DFT results

SbSBr (space group P3m1) by r2SCAN+rVV10 -> volume 28.1 Å³ per atom [experiment: SbSBr (Pnma): volume = 26.18 Å³/atom (diffraction)]
BaLaPd2P2 (space group C2/m) by MACE-MPA-0 (machine-learned potential) -> volume 22.9 Å³ per atom
AgBiF4 (space group I41/amd), +0.8% biaxial strain in the (001) plane by HSE06 -> volume 15.6 Å³ per atom
K2CdSnS4 (space group I-42m) by r²SCAN -> volume 25.7 Å³ per atom
MgIn2TiO6 (space group R3) by BEEF-vdW -> volume 11.9 Å³ per atom
MnCdZnO3 (space group P-3m1) by r²SCAN (remark: not the ground state) -> volume 11.2 Å³ per atom
stannite-type Cu2ZnGeSe4, -3.6% [100] uniaxial strain by GGA-PBEsol -> volume 21.2 Å³ per atom [experiment: unstrained Cu2ZnGeSe4 (I-42m): volume = 21.73 Å³/atom (diffraction)]
LiHg2AlSe4 (space group I-4), +3% equibiaxial strain in (110) by r²SCAN -> volume 27.0 Å³ per atom
ZrNi2Ge (space group P63/mmc) by GAM -> volume 14.5 Å³ per atom
Ba2AlGa3Te8 (space group P-42m) by PET-OMAD-S (machine-learned potential) -> volume 33.6 Å³ per atom
SrCaSc2P2O2 (space group Pm) by GGA-PBEsol -> volume 22.1 Å³ per atom
Ti2Nb2Ru (space group I4/mmm) by PET-OMat-S (machine-learned potential) -> volume 16.5 Å³ per atom
Sn2GePb5 (space group Pm), +3% equibiaxial strain in (001) by PET-OMat-S (machine-learned potential) -> volume 40.7 Å³ per atom
Ga2Al2BAs5 (space group R3m) by HSE06 -> volume 21.1 Å³ per atom
ordered Mg0.5Zn0.5O (space group P-6m2), at 8 gigapascals by SevenNet-l3i5+D3(BJ) (machine-learned potential) -> volume 10.8 Å³ per atom
K2HfH6 (space group P-62m), +1.5% biaxial strain in the (0001) plane by BLYP -> volume 13.6 Å³ per atom
Nb2Ru (space group I4/mmm) by r²SCAN -> volume 16.5 Å³ per atom
AlVO4 (space group C2/m) by MACE-MPA-0 (machine-learned potential) -> volume 11.2 Å³ per atom
SrPbCu2Sb2 (space group P-3m1) by BEEF-vdW -> volume 26.5 Å³ per atom
RuPtP (space group F-43m) by optB88-vdW -> volume 15.0 Å³ per atom
CsRbHOCl (space group P1) by MACE-MPA-0 (machine-learned potential) -> volume 28.8 Å³ per atom
Y2IrAuC (space group P4/mmm) by MS0 -> volume 19.1 Å³ per atom
Cs2NaAsBr6 (space group Fm-3m) by MACE-MPA-0 (machine-learned potential) -> volume 35.9 Å³ per atom
CaAg3Ga2 (space group Cmmm), -2% biaxial strain in the (001) plane by HISS -> volume 19.3 Å³ per atom